CrMoWN₃ (R32); SevenNet-l3i5 (machine-learned potential); lowest zone-center optical phonon frequency (negative if imaginary): -97.55 1/cm
rutile-type silica; HSE06 hybrid DFT; calculated direct band gap: 7.690 eV [measured: optical gap = 8.75 eV (single crystal, 290 K, optical absorption threshold)]
ReHfS₂Se₂ (P6̄m2), (0001) plane strained biaxially by +2.4%; DFT-LDA; calculated E_g: 0.00 eV
GaB₂N₂P (P3m1); PET-OMAD-S (machine-learned potential) (remark: without LO-TO splitting); highest optical phonon frequency at Γ: 956 1/cm
CuFe₃SbP (Pmc2₁); DFT (PBE); magnetic moment per atom: 0.63 μB per atom
ordered Ge₀.₅Si₀.₅O₂ (Cmmm), (100) plane strained biaxially by -0.5%; GLLB-SC; calculated E_g: 5.09 eV
PdCo₃RuSi₁₀ (Cm), at 12 gigapascals; DFT (PBEsol); electronic DOS in a window of about ±0.4 eV centered on the Fermi energy: 0.236 states/eV per atom
PbInSi (P6₃/mmc), at 1 gigapascals; r2SCAN meta-GGA; electronic DOS in a window of about ±0.2 eV centered on the Fermi energy: 0.410 states/eV per atom
MoO3 (Pna21); HSE06@PBE; calculated E_g: 3.17 eV [measured: MoO3 (orthorhombic layered, Pnma): band gap = 3.0 eV]
scandium aluminate (R3c); DFT (PBE); lowest zone-center optical phonon frequency (negative if imaginary): 228.9 1/cm
WMoSe4 (P-3m1), -1% uniaxial strain along [11-20]; PBE+D3(BJ); calculated E_g: 0.76 eV [measured: Mo0.5W0.5Se2 (monolayer, P63/mmc): optical gap = 1.63 eV (monolayer, 12 K, photoluminescence)]
BaCaF4 (R-3m); DFT (PBEsol); E_form: -3.86 eV atom⁻¹
ordered GeS₀.₅Se₀.₅, freestanding sheet; HSEsol; conduction band minimum below the vacuum level: 3.17 eV
B2 nickel monoaluminide (Pm3̄m); r2SCAN meta-GGA; electronic DOS in a window of about ±0.2 eV centered on the Fermi energy: 0.400 states/eV per atom; average v_F: 7.551 10⁵ m/s
PtW (P4/mmm), -4.5% uniaxial strain parallel to [110]; PET-OMat-S (machine-learned potential) (remark: without LO-TO splitting); highest optical phonon frequency at Γ: 161 1/cm
Ga₅InP₆ (Cm), (001) plane strained biaxially by -1.5%; DFT (PBE) (remark: doubtful); static dielectric constant κ: 13.1
In₂NP (P3̄m1); vdW-DF-cx; average volume per atom: 16.7 Å³/atom
AlFeBi₂O₆ (R3), (112̄0) in-plane biaxial strain of +2.4%, no out-of-plane cell relaxation; DFT (PBE); mean nearest-neighbor separation: 2.001 angstrom; shortest bond length from Fe to its first coordination sphere: 1.966 angstrom; distance from iron to the furthest atom in its first coordination sphere: 2.307 angstrom
ordered Mg₀.₅Zn₀.₅O (P3m1); GW (G0W0 from LDA); calculated direct band gap: 3.703 eV [measured: Mg0.5Zn0.5O (alloy, P63mc): band gap = 4.5 eV (film)]
FeMnCaP₂ (I4̄m2), (001) plane strained biaxially by +1%; r2SCAN meta-GGA; electronic DOS in a window of about ±0.2 eV centered on the Fermi energy: 0.780 states/eV per atom
ordered ZnSe₀.₄Te₀.₆ (R3m), (0001) plane strained biaxially by -2.4%; DFT (PBEsol); strain perpendicular to the (0001) plane: 1.579 %
VNb₂Ti₃N₆ (Amm2), (001) plane strained biaxially by +1.5%; r2SCAN meta-GGA; average volume per atom: 10.0 Å³/atom
Ga₂InN₂As (P3m1); PET-OMat-S (machine-learned potential); elastic constant C44: 34.39 GPa; Hill-averaged Poisson ratio: 0.315; hardness (Vickers, empirical estimate): 6.004 GPa; v_L (polycrystal): 5.007 km s⁻¹; transverse wave speed c_T in a polycrystalline solid: 2.602 km s⁻¹; θ_D^el: 338.3 K
CaCu5-type SrCu5 (P6/mmm); DFT (PBEsol); average volume per atom: 15.4 Å³/atom [measured: volume = 16.21 Å³/atom (diffraction)]